Simulation summary

Compound & Space group & System & experiment & Theory & Result \\
\hline
praseodymium gallium germanide (Pr2Ga2Ge) & Cmcm & - & - & Meep, on r2SCAN & extinction ratio of the wire-grid polariser at a wavelength of 365 nm 32.6 dB; wire-grid polarizer transmittance at 365 nm 65 % \\
defect chalcopyrite zinc aluminum telluride & - & temperature: 300 & - & Boltzmann equation in PET-MAD, on a structure that the potential relaxed and DFT didn't & average κL at 300 K (MLIP, BTE) 6.63 W/mK; largest principal value of the lattice thermal conductivity tensor at 300 K (machine learning interatomic potential, phonon BTE) 7.06 W/mK; LTC in the most thermally resistive direction at 300 K from the phonon Boltzmann equation with MLIP force constants 6.42 W/mK; ratio of maximum to minimum directional lattice thermal conductivity at 300 K from the Boltzmann transport equation with a machine learning interatomic potential 1.10; direction-averaged LTC in the isotopically pure limit at 300 K (MLP-based phonon BTE) 6.87 W/mK; mean relative phonon linewidth at 300 K (BTE, machine-learning potential) 0.71 % \\
barium nickel phosphide (BaNi2P2) & I4/mmm & - & - & r2SCAN & relative width of the superconducting gap distribution on the Fermi surface in r2SCAN, with any spin-orbit coupling correction 50 %; r2SCAN London penetration depth λL in the clean limit, including any SOC correction 51 nm; coherence length ξ of the defect-free superconductor from r2SCAN, with any correction for spin-orbit interaction 124 nm; r2SCAN λ⟨ω²⟩ with spin-orbit correction where applied 283 meV²; logarithmically averaged phonon energy ħω_log 15.3 meV \\
barium chromium oxide (Ba3CrO5) & I4/mcm & - & - & r2SCAN+U & max. atomic moment 1.49 μ_B; μ_0M_s 0.00 T; energy by which FM order is favored over the best competing order -1 meV per magnetic atom \\
chromium cobalt silicide (CrCoSi) & Pnma & - & - & r2SCAN+DMFT at 600 K with a fixed double counting, paramagnetic, with an assumed rate for phonons & DMFT resistivity at 600 K 262 micro-ohm cm; DMFT Seebeck coefficient at 600 K -16.1 μV/K \\
FeAlO3 & R-3 & - & - & Boltzmann equation in r2SCAN & proportion of κL due to wave-like phonon tunnelling at 300 K (Boltzmann equation, r2SCAN) 3.30 %; average phonon broadening relative to mode frequency at 300 K from the BTE with the r2SCAN functional 1.40 % \\
intermetallic Ti3Sn & Cmcm & - & - & r2SCAN+rVV10 & formation enthalpy -0.35 eV per atom \\
InSbSe & Pnma & carriers: electrons, per-atom: 0.05 & - & r2SCAN & r2SCAN superconducting transition temperature at a doping of 0.05 electrons per atom 4.5 K; anisotropic Tc at a doping of 0.05 electrons per atom (r2SCAN) 5.0 K; λ (r2SCAN, electron doping of 0.05 e/atom) 0.86; α²F-weighted log-average phonon energy from r2SCAN with 0.05 excess electrons per atom 7.4 meV \\
barium neodymium aluminum oxide (Ba2NdAlO5) & P21 & - & - & r2SCAN & density ρ 5.78 g cm⁻³; energy above the lowest-energy combination of other phases 14 meV/atom \\
Dy2Sn2O7 (dysprosium stannate) & Fd-3m & - & - & r2SCAN & volume per atom 12.7 A^3/atom \\
lithium zinc fluoride (Li3ZnF6) & R3 & - & - & vdW-DF-cx & density ρ 3.30 g cm⁻³; energy above the lowest-energy combination of other phases 21 meV/atom; DOS(EF) 0.78 per eV per atom \\
PtSi (platinum monosilicide) & P212121 & - & - & r2SCAN & shear modulus G 74 GPa; tensile modulus 196 GPa \\
Au4Tl2Sb & P-1 & - & - & Meep, on r2SCAN & extinction ratio of the wire-grid polariser at a wavelength of 193 nm 11.2 dB; wire-grid polarizer transmittance at 193 nm 24 % \\
Ge2Te3 & R-3m & temperature: 300 & - & r2SCAN+rVV10 & four-phonon scattering rate of heat-carrying phonons normalized to their total rate at 300 K (Boltzmann equation, r2SCAN functional) 8.0 %; phonon mean free path at 50% cumulative lattice thermal conductivity at 300 K (BTE, r2SCAN) 10.8 nm \\
α-germanium(II) sulfide & - & - & electronic permittivity = 14.8 (along c) & HSE06, on the structure from r2SCAN+D4 & HSE06 electronic dielectric constant 9.89 \\
Zn2GeO4 & Imma & - & - & HSE06 & aa component of the lattice thermal conductivity tensor at 300 K (phonon Boltzmann equation, DFT-HSE06) 11.33 W/mK; lattice thermal conductivity along the b axis at 300 K from the Boltzmann transport equation with HSE06 13.91 W/mK; lattice thermal conductivity along the c axis at 300 K (BTE, HSE06) 11.49 W/mK; HSE06 BTE mean free path Λ50 at 50% thermal conductivity accumulation at 300 K 81.0 nm; direction-averaged LTC in the isotopically pure limit at 300 K (phonon BTE at the HSE06 level) 12.50 W/mK; 4ph share of the total scattering rate of heat-carrying phonons at 300 K (HSE06 phonon BTE) 6.0 % \\
TaN & P-62m & (11-22) surface & - & r2SCAN & surface energy σ 2.72 J m⁻² \\
AlNiTeO6 & Pc & - & - & r2SCAN+U & calculated band gap Eg 0.28 eV \\
CdMgTeSe & R3m & (11-20) surface & - & r2SCAN+rVV10 & VBM depth below vacuum 5.66 eV \\
Ti8ON3 & P2/m & spin-orbit: if heavy & - & anisotropic Eliashberg theory in r2SCAN & superconducting transition temperature from anisotropic Eliashberg theory in r2SCAN, including any correction for spin-orbit coupling 0.0 K \\
Al2BeSiN4 & I-42m & (101) surface & - & r2SCAN+rVV10 & surface energy σ 3.28 J m⁻² \\
Y2MnO8As & I-4m2 & - & - & r2SCAN & net magnetic moment μ 0.00 μ_B/atom \\
CsP3O8 & P-1 & element: P & - & BSE on r2SCAN & BSE core-exciton binding energy of the first P K-edge peak 2.5 eV; X-ray linear dichroism (XLD) at the phosphorus K edge 1.35 Mb \\
strontium calcium tungsten oxide (Sr2CaWO6) & Pmmn & - & Sr2CaWO6 (P21/c): optical gap = 3.6 eV (at room temperature, from the onset of optical absorption) & r2SCANh & calculated band gap Eg 4.15 eV \\